Calculated properties

orthorhombic (SeOF3)(AsF6) [Pnma, #62]; r2SCAN+rVV10; net moment 0.00 μB/atom
CuNi2Te4 [Fd-3m]; r2SCAN; net moment 0.00 μB/atom
Ba3Ga(BO3)3 [R-3]; r2SCAN; net moment 0.00 μB/atom
cubic perovskite BaNbO3 [Pm-3m, #221]; r2SCAN; net moment 0.00 μB/atom
hexagonal Ti10Sn3Sb3 [P-62m, #189]; r2SCAN; net moment 0.15 μB/atom
orthorhombic SbSe2 [Cmc21, #36]; r2SCAN+rVV10; net moment 0.00 μB/atom
D022 VPt3; r2SCAN; net moment 0.00 μB/atom; vs lab value: saturation moment per atom = 0.025 μB (4.2 K, high-field magnetization to 150 kOe)
albertiniite (FeSO3·3H2O); r2SCAN+U+rVV10; net moment 0.00 μB/atom
monoclinic LiAlAs2O7 [C2, #5]; r2SCAN+rVV10; net moment 0.00 μB/atom
monoclinic Zn3TeS2 [Cc, #9]; HSE06; net moment 0.00 μB/atom
cubic TaO (tantalum monoxide) [Pm-3m, #221]; PBEsol; net moment 0.00 μB/atom
monoclinic ZrTi4N [C2/c, #15]; r2SCAN; net moment 0.00 μB/atom